Task: estimate the r2SCAN result for CaTiSiO5 (calcium titanosilicate) in C2/c.
Answer: incompressibility 136 GPa
In the lab, it shows a bulk modulus of 131.4 GPa (titanite structure, A2/a, isothermal, high-pressure phase, fit to data above 3.6 GPa, K' fixed at 4, high-pressure X-ray diffraction).

Q: What does PBE0 give for cubic BaSnO3 in Pm-3m?
A: The incompressibility is 161 GPa.
Experimentally, BaSnO3 (Pm-3m) has a bulk modulus of 145.87 GPa (cubic, ceramic, 298 K, about 95% dense, derived from measured E and G).

Task: estimate the revPBE result for rutile germanium(IV) oxide.
Answer: incompressibility 187 GPa
As measured, it has a bulk modulus of 265 GPa (rutile).

Task: estimate the r2SCAN result for corundum-type chromium sesquioxide.
Answer: incompressibility 233 GPa
When Cr2O3 (R-3c) is measured, the bulk modulus is 238 GPa (corundum type, Birch-Murnaghan fit, K' fixed at 4).

Q: What does LAK give for gray As in R-3m (remark: it relaxed far from the starting structure)?
A: The incompressibility is 22 GPa.
In the lab, it shows a bulk modulus of 41.2 GPa (single crystal, single-crystal X-ray diffraction in helium at room temperature).

Task: estimate the optB88-vdW result for tetragonal WSi2 in I4/mmm.
Answer: incompressibility 208 GPa
As measured, it has a bulk modulus of 222 GPa.

Q: What does vdW-DF3-opt2 give for manganese(II) metasilicate clinopyroxene?
A: The incompressibility is 84 GPa.
Experimentally, MnSiO3 (P21/c) has a bulk modulus of 102 GPa (clinopyroxene P21/c).

Task: estimate the revPBE result for A15 trichromium silicide.
Answer: incompressibility 238 GPa